Mo2AsS2 (010) in P2_1/m, No. 11, 4.7-Å-thick slab by r2SCAN+rVV10 => DOS within ~0.2 eV of EF 0.494 states/eV per atom
SrPdAuSn2 (100) in P4/nmm, No. 129, 7.0-Å-thick slab by r²SCAN => surface energy γ 0.79 J/m²
Co3Si, thin (100)-oriented layer, roughly 8 Å in thickness, outermost Co sites occupied by Fe by HSE12s (remark: doubtful: the cells may differ in a second way, such as a distortion that only some of them made, so their differences needn't come from the stated change) => total magnetic moment per atom 1.84 μB/atom
NaReF6 (001) in Fm-3m, No. 225, 4.2-Å-thick slab by r²SCAN (remark: doubtful: the run may have ended in a false, metastable or unconverged electronic or spin state) => DOS within ~0.2 eV of EF 0.705 states/eV per atom
Fe5Sn (10-10) in P-3m1, No. 164, 10.6-Å-thick slab by r²SCAN => work function φ 3.89 eV
orthorhombic magnesium germanium nitride in Pna2_1, No. 33, gold replacing magnesium, on 1 of 8 sublattice sites by HSE => calculated largest eigenvalue gap in the neighborhood of the Fermi level 1.573 eV, calculated HOMO-LUMO gap 1.100 eV, total magnetic moment per cell 1 Bohr magnetons, maximum local spin moment 0.351 Bohr magnetons [expt.: MgGeN2 (Pna21): band gap 4.28 eV (film, optical transmittance)]
TiNbMnRu, thin (110)-oriented layer, roughly 9 Å in thickness, outermost Mn sites occupied by Ni by HSE => DOS within ~0.2 eV of EF 0.372 states/eV per atom
PtAg5 in P4/mmm, (110) surface, 8.0 Å film by GGA-PBEsol => DOS within ~0.2 eV of EF 0.369 states/eV per atom
Ba2Sr2Zn, thin (001)-oriented layer, thickness t ≈ 13 Å (ordered-cell indices) by GGA-PBEsol => DOS within ~0.2 eV of EF 1.159 states/eV per atom
YZnSbO in P4/nmm, No. 129, neutral antimony vacancy, 32-atom supercell by HSE (remark: doubtful: the moment doesn't fit the electron count, so bands are partly filled on this k-mesh) => calculated HOMO-LUMO gap 0.000 eV, total magnetic moment per cell 0.500 Bohr magnetons, maximum local spin moment 0.080 Bohr magnetons
VO in P4/nmm, (100) surface, 7.0 Å film by r2SCAN+D3(BJ) => DOS within ~0.2 eV of EF 0.683 states/eV per atom
Ta3Mo3C4 in P4mm, No. 99, neutral tantalum vacancy (site 2 of 3), 40-atom supercell by GGA-PBEsol => DOS within ~0.4 eV of EF 0.478 states/eV per atom
Pt5SSe4Te5 in P3m1, No. 156, phosphorus replacing selenium (site 4 of 4), on 1 of 12 sublattice sites by r²SCAN (remark: doubtful: it includes the strain energy of another functional's geometry) => substitution energy E_sub 0.34 eV
La2AgSi2 in P4/mbm, neutral B interstitial, 30-atom cell, from the pure elements by BEEF-vdW (remark: doubtful: it includes the strain energy of another functional's geometry) => formation enthalpy 0.89 eV
Al2Te2ClBr in Cm, No. 8, neutral chlorine vacancy, 36-atom supercell by rVV10 => calculated HOMO-LUMO gap 0.708 eV
Mo3Al8 in C2/m, No. 12, gold replacing aluminum (site 4 of 4), on 1 of 24 sublattice sites by WC (remark: doubtful: it includes the strain energy of another functional's geometry) => substitution energy E_sub 1.39 eV
RbSn2Cl5 in I4/mcm, No. 140, gallium replacing tin, 25% Ga substitution by HSE (remark: doubtful) => calculated largest eigenvalue gap in the neighborhood of the Fermi level 1.803 eV
Ca2HgBr6 in C2/m, sheet, 3 layers by HSE12s+SOC => calculated smallest valence-to-conduction band gap at the same k-point 3.217 eV, hole eff. mass (directional harmonic avg.) 1.119 m_0
LaScGa2 in Fm-3m, No. 225 by r²SCAN => formation energy -0.59 eV/atom
RuRhAl12 in Amm2, No. 38, neutral interstitial nitrogen, 28-atom host supercell, chemical potentials taken from the elemental phases by BEEF-vdW (remark: doubtful: it includes the strain energy of another functional's geometry) => formation enthalpy -1.28 eV
CdSnPSb in I2_12_12_1, No. 24, vanadium replacing tin, on 1 of 8 sublattice sites by GGA-PBEsol => substitution energy E_sub 0.86 eV
Y3AlN (110) in Cmcm, No. 63, 10.2-Å-thick slab by DFT-LDA => DOS within ~0.4 eV of EF 0.845 states/eV per atom
4H-elemental silver (11-20) in P6_3/mmc, No. 194, 7.2-Å-thick slab by SCAN+rVV10 (remark: doubtful: it includes the strain energy of another functional's geometry) => surface energy γ 1.28 J/m² [expt.: Ag (Fm-3m): mean surface energy 1.13 J/m² (solid-vapor)]
HfTi2SnS8 in P3m1, No. 156, phosphorus replacing sulfur (site 6 of 8), on 1 of 24 sublattice sites by r2SCAN+D3(BJ) => lattice parameter along the a axis 3.542 Å, lattice parameter c 23.18 Å, avg. dopant–NN distance (3 neighbors) 2.458 Å, volume change per atom -0.943 %
zinc gallate in I4_1/amd, No. 141, silver replacing gallium, on 1 of 8 sublattice sites by vdW-DF2 (remark: doubtful: the moment doesn't fit the electron count, so bands are partly filled on this k-mesh) => total magnetic moment per cell 1.874 Bohr magnetons, maximum local spin moment 0.662 Bohr magnetons
NbS2F2 in P-1, No. 2 by r2SCAN+D3(BJ)-ATM+SOC (remark: doubtful) => hole eff. mass (directional harmonic avg.) 3.739 m_0
Zr5Al2Sb in Fmmm, No. 69, neutral zirconium vacancy (14-fold site), 32-atom supercell by LAK => DOS within ~0.4 eV of EF 0.895 states/eV per atom
Rb2AgAuH6 in I4/mmm, No. 139 by WC => hole eff. mass (directional harmonic avg.) 0.428 m_0
Al2B2P3As in P3m1, No. 156 by GGA-PBEsol => volume per atom 16.2 Å^3/atom
In3Ga3P2As4 in P3m1, neutral Ga vacancy (site 2 of 3), 48-atom cell by r²SCAN => average outward displacement of the defect's nearest neighbors -0.111 Å, greatest distance moved by any host atom 0.412 Å
In6GaTe6Se in Cm, neutral Te vacancy (site 4 of 6), 42-atom cell, from the pure elements by GGA-PBEsol (remark: doubtful) => formation enthalpy 1.18 eV
C14 HfMn2, zirconium replacing hafnium, on 1 of 12 sublattice sites by r²SCAN (remark: doubtful: the cells may be in different spin or electronic states, so their differences needn't come from the stated change) => substitution energy E_sub -2.97 eV